Computed values

crystal	symmetry	method	result	measured
KSbCl4	Ama2	r²SCAN+rVV10	ρ 2.97 g/cm^3; energy relative to the most stable decomposition products 14 meV atom⁻¹; cohesive energy Ec 3.00 eV atom⁻¹	-
γ-silicon nitride	Fd-3m	DFT-r2SCAN	V/N 8.2 Å³/atom	Si3N4 (P63/m): volume 10.39 Å³/atom (150 K, diffraction)
Chevrel phase LuMo6S8	-	DFT-r2SCAN	current spin polarization P (majority minus minority) 0.0 %; smallest principal plasma frequency 1.03 eV; plasma frequency maximized over polarization directions 2.17 eV; ρλ 46.8 10⁻¹⁶ Ω m²; ρ0λ along the optimal transport axis 22.5 10⁻¹⁶ Ω m²; worst-axis ρλ product 101.8 10⁻¹⁶ Ω m²	-
K2Pb2Se3	I2_13	DFT-r2SCAN	ρ 5.57 g/cm^3; cohesive energy Ec 3.06 eV atom⁻¹	-
NaBeH3	P2_12_12_1	DFT-HSE06	static dielectric constant 8.0	-
ScNbB4	Immm	DFT-r2SCAN	magnetic moment 0.00 μ_B/atom	-
Cs3MgBr5	I4/mcm	DFT-r2SCAN	ρ 3.76 g/cm^3; energy relative to the most stable decomposition products -4 meV atom⁻¹; cohesive energy Ec 3.12 eV atom⁻¹	-
TlAcTe2	R-3m	r²SCAN+rVV10	ρ 7.18 g/cm^3; energy relative to the most stable decomposition products 23 meV atom⁻¹; cohesive energy Ec 4.13 eV atom⁻¹	-
HgBeS2	I-42d	the Wannier-Mott model (on r²SCAN's masses and permittivity)	Wannier-Mott exciton radius 21.4 Å; Wannier–Mott exciton Rydberg energy Ry* 0.050 eV	-
Cs3LaCl6	Fm-3m	r²SCAN+rVV10	ρ 2.93 g/cm^3; energy relative to the most stable decomposition products 120 meV atom⁻¹; cohesive energy Ec 3.91 eV atom⁻¹	-
CuSiSe2Br	Pmn21	r²SCAN+D4	ρ 4.58 g/cm^3; energy relative to the most stable decomposition products 26 meV atom⁻¹	-
SrHf2S4	P2/m	r²SCAN, for the best-conducting or the mean polarisation	lowest plasmon energy for the most conductive or the average polarisation 1.90 eV	-